First-principles data

According to SCAN, the (11-20) SnSi5 surface in P3m1 (film thickness: 5.9 Å, termination: H) has an electron affinity of 3.31 eV.
According to PBEsol, fluorite-type PtAl2 in Fm-3m has an energy of formation of -0.85 eV per atom. As measured, it has a formation enthalpy of -252 kJ/mol (quoted from the de Boer and Pretorius compilations).
At the PBE level, the (110) surface of AgCuNiSn in F-43m (6.6 Å film) shows a surface energy of 0.89 J/m².
According to PBE, TaGe2 in P3_212 has a density of states within about 0.4 eV of the Fermi level of 0.332 states/eV per atom.
At the PBE+D3(BJ) level, a sheet of BiVS2Se2 in Pm (2-layer-thick film) shows a cleavage energy of 0.50 J/m².
According to PBE, the (0 1 0) Sc2GaN3 surface in Immm (6.8 Å slab) has an electron affinity of 3.07 eV.
According to PBE, a neutral Sn monovacancy (V_Sn) in a sheet of SnSb2Te4 (28-atom host supercell) has a computed widest gap near the Fermi level of 0.587 eV and a computed gap between filled and empty levels of 0.000 eV.
At the PBEsol level, the (1 0 0) ordered AlAs0.4Sb0.6 surface in I-4m2 (8.5 Å slab) shows a mean distance to the nearest neighbour of 2.536 Å, a distance between the film's outermost nuclei of 7.562 Å and a shortest distance between two atoms of 2.438 Å.
According to PBE, a substitutional Al impurity at the Si site (Al_Si) in Zn3Si2GeN6 in P31m (site fraction 1/6) (remark: doubtful) has a net spin moment of the cell of 0.307 μB and a largest spin moment on one atom of 0.045 μB.
At the PBEsol level, a substitutional P impurity at the O site (P_O) (site 2 of 4) in BaSr2Hf3O9 in P4/mmm (site fraction 1/18) shows a lattice constant a of 4.114 Å, a lattice constant c of 12.89 Å, a mean distance from the doped site to its 2 nearest neighbours of 2.508 Å and a change in volume per atom of 4.324 %.
At the PBEsol level, D023 ZrAl3 in I4/mmm shows a lattice constant a of 3.983 Å, a lattice constant c of 17.17 Å, a density of 4.199 g/cm³, a mean distance to the nearest neighbour of 2.817 Å and a shortest distance between two atoms of 2.816 Å. Experimentally, it has a = 4.007, c = 17.286 Å (D0_23) and a density of 4.1 g/cm³ (tetragonal).
At the rev-vdW-DF2 level, orthorhombic GeS in Pnma shows a lattice constant a of 10.59 Å, a lattice constant b of 3.669 Å, a lattice constant c of 4.311 Å, a density of 4.153 g/cm³, a mean distance to the nearest neighbour of 2.453 Å and a mean spacing of the layers of 5.293 Å. In the lab, it shows a = 10.494, b = 3.642, c = 4.305 Å (orthorhombic layered, single crystal, 300 K, single-crystal XRD, on the paper's own axes) and a density of 4.24 g/cm³ (single crystal, 298 K).
At the HSE06+D3(BJ)-ATM level, ordered Sc0.6Al0.4N in Immm shows a computed band gap of 1.69 eV.
According to WC, the (0 0 1) NaCl-type LuBi surface (9.2 Å slab) has a work function of 3.75 eV.
At the PBEsol level, Mg3ZnSi4N8 in P1 shows a mean distance from Zn to its 4 nearest neighbours of 2.054 Å.
At the MACE-MPA-0 (machine-learned potential) level, Sr2ZrRuO6 in C2/m shows a bulk modulus of 129 GPa.
According to PBE+D3(BJ), a sheet of ZnI2O6 in P3 (layer number N = 1) (remark: doubtful) has a mean distance to the nearest neighbour of 1.845 Å.
At the PBE0 level, Al3InAsSb3 in Pm shows a computed band gap of 1.63 eV.
At the PBE level, a neutral S monovacancy (V_S) (next to 3 Cr) in WCrS4 in P-6m2 (pure-element reservoirs, 24-atom supercell) (remark: doubtful: it includes the strain energy of another functional's geometry) shows a defect formation energy of 1.96 eV.
At the PBEsol level, a neutral Cu interstitial (Cu_i) in ordered CdS0.5Se0.5 in P3m1 (36-atom host supercell) shows a computed widest gap near the Fermi level of 0.450 eV and a computed gap between filled and empty levels of 0.000 eV.
According to optB86b-vdW, B27 TiSi has a density of states within about 0.2 eV of the Fermi level of 0.300 states/eV per atom.
According to PBE+D3(BJ), a substitutional P impurity at the S site (P_S) in Ga4Te2SeS in P3m1 (site fraction 1/4) (remark: doubtful) has a net spin moment of the cell of 0.212 μB and a largest spin moment on one atom of 0.026 μB.
At the PBE level, a substitutional N impurity at the C site (N_C) in Ag2Mg2CO in R3m (1 in every 4, with -0.8% equibiaxial strain parallel to (0001) in the ordered crystal's frame) (remark: doubtful: it includes the strain energy of another functional's geometry) shows a substitution energy of -2.81 eV.
According to PBE, Cr2F5 in C2/c has a largest spin moment on one atom of 3.936 μB. Experimentally, it has an ordered moment of 2.66 μB (for Cr, 2 K, neutron powder diffraction).
According to PBEsol, a (100) film of Ga2O3 (about 12 Å thick) has a lattice constant a of 3.049 Å, a lattice constant b of 5.813 Å, a mean distance to the nearest neighbour of 1.867 Å and a height between the outermost atoms of 10.06 Å.
According to PBE, InVO4-V has a volume of 11.3 Å³ per atom. In experiments on InVO4 (Cmcm), the volume is 13.53 Å³/atom (diffraction).
At the PET-MAD-S 1.6 (machine-learned potential) level, Si substituting for Ga (site 1 of 2) in defect chalcopyrite ZnGa2S4 in I-4 (1 in 10) shows a substitution energy of 0.71 eV.
According to PBE, NaCuHf2Se5 in Cmcm has an energy of formation of -1.17 eV per atom.
At the PBE0@PBE level, In4AlP2As3 in C2 shows a computed band gap of 1.80 eV.
According to PBE, the (110) surface of Na2SeO in P4/mmm (6.2 Å film) has a computed band gap of 0.00 eV.
At the PBE0 level, ordered Sn0.125Ge0.125Si0.75 in R3m shows a computed widest gap near the Fermi level of 1.397 eV and a computed gap between filled and empty levels of 1.397 eV.
At the PBEsol level, a sheet of HfSeTe shows a work function of 4.82 eV.